Simulation summary

At the DFT-r2SCAN level, ZrU3N4S2 (P-3m1) (remark: the magnetic order is undecided) shows a maximum on-site magnetic moment of 1.51 μ_B, a magnetisation μ_0M of 0.00 T, an unsigned degree of spin polarisation at E_F of 0.0 % and an energy of the lowest non-ferromagnetic order relative to the ferromagnetic state of -2 meV per magnetic atom.

According to DFT-r2SCAN, FeYbB4 (Cmmm) has a maximum on-site magnetic moment of 1.36 μ_B, a magnetisation μ_0M of 0.00 T, an unsigned degree of spin polarisation at E_F of 0.0 % and an energy of the lowest non-ferromagnetic order relative to the ferromagnetic state of -31 meV per magnetic atom.

According to r2SCAN+U+rVV10, V2LiCl6 (P312) has a maximum on-site magnetic moment of 2.14 μ_B, a magnetisation μ_0M of 0.00 T and an energy of the lowest non-ferromagnetic order relative to the ferromagnetic state of -1 meV per magnetic atom.

According to DFT-r2SCAN, GaMnLa3Se7 (P6_3) has a maximum on-site magnetic moment of 4.33 μ_B, a magnetisation μ_0M of 0.00 T and an energy of the lowest non-ferromagnetic order relative to the ferromagnetic state of -70 meV per magnetic atom.

According to r2SCAN+rVV10, CrCsICl2 (Fmmm) has a maximum on-site magnetic moment of 3.53 μ_B.

According to DFT-r2SCAN, MnHfSb (P6_3/mmc) has a maximum on-site magnetic moment of 3.60 μ_B, a magnetisation μ_0M of 0.62 T, an unsigned degree of spin polarisation at E_F of 52 % and an energy of the lowest non-ferromagnetic order relative to the ferromagnetic state of 23 meV per magnetic atom.

According to PBE+U, Fe2SrO4 (Ama2) has a maximum on-site magnetic moment of 3.56 μ_B, a magnetisation μ_0M of 0.00 T and an energy of the lowest non-ferromagnetic order relative to the ferromagnetic state of -361 meV per magnetic atom.

At the DFT-r2SCAN level, UTh8P (I4/mmm) shows a maximum on-site magnetic moment of 2.20 μ_B, a magnetisation μ_0M of 0.12 T, an unsigned degree of spin polarisation at E_F of 5 % and an energy of the lowest non-ferromagnetic order relative to the ferromagnetic state of 8 meV per magnetic atom.

At the r2SCAN+U+rVV10 level, MnNaGeO4 (Pnma) (remark: the magnetic order is undecided) shows a maximum on-site magnetic moment of 3.30 μ_B, a magnetisation μ_0M of 0.60 T and an energy of the lowest non-ferromagnetic order relative to the ferromagnetic state of 1 meV per magnetic atom.

In the lab, MnO (phase not stated) shows an ordered moment of 4.58 μB (for Mn, type-II antiferromagnetic phase). According to r2SCAN+U, MnO (P-6m2) has a maximum on-site magnetic moment of 4.24 μ_B, a magnetisation μ_0M of 0.00 T and an energy of the lowest non-ferromagnetic order relative to the ferromagnetic state of -109 meV per magnetic atom.

According to r2SCAN+rVV10, V2O5H3 (C2/m) has a maximum on-site magnetic moment of 1.13 μ_B, a magnetisation μ_0M of 0.42 T, an unsigned degree of spin polarisation at E_F of 100 % and an energy of the lowest non-ferromagnetic order relative to the ferromagnetic state of 6 meV per magnetic atom.

According to DFT-PBE, EuBaCs4Te4 (I222) has a maximum on-site magnetic moment of 6.87 μ_B, a magnetisation μ_0M of 0.14 T and an energy of the lowest non-ferromagnetic order relative to the ferromagnetic state of 0.0 meV per magnetic atom.

As measured, PdAs2O6 (P-31m) has an ordered moment of 1.92 μB (for Pd, 5 K, neutron powder diffraction). At the r2SCANh level, PdAs2O6 (P-31m) shows a maximum on-site magnetic moment of 1.42 μ_B, a magnetisation μ_0M of 0.00 T and an energy of the lowest non-ferromagnetic order relative to the ferromagnetic state of -34 meV per magnetic atom.

At the r2SCAN+U level, VCoLiF7 (P-1) shows a maximum on-site magnetic moment of 2.60 μ_B, a magnetisation μ_0M of 0.00 T and an energy of the lowest non-ferromagnetic order relative to the ferromagnetic state of -10 meV per magnetic atom.

According to r2SCAN+U+rVV10, CaMn2O8H8 (I4_1/a) has a maximum on-site magnetic moment of 3.35 μ_B, a magnetisation μ_0M of 0.00 T and an energy of the lowest non-ferromagnetic order relative to the ferromagnetic state of -9 meV per magnetic atom.

According to r2SCAN+rVV10, FeCsSe2 (Immm) has a maximum on-site magnetic moment of 3.33 μ_B, a magnetisation μ_0M of 0.00 T and an energy of the lowest non-ferromagnetic order relative to the ferromagnetic state of -541 meV per magnetic atom.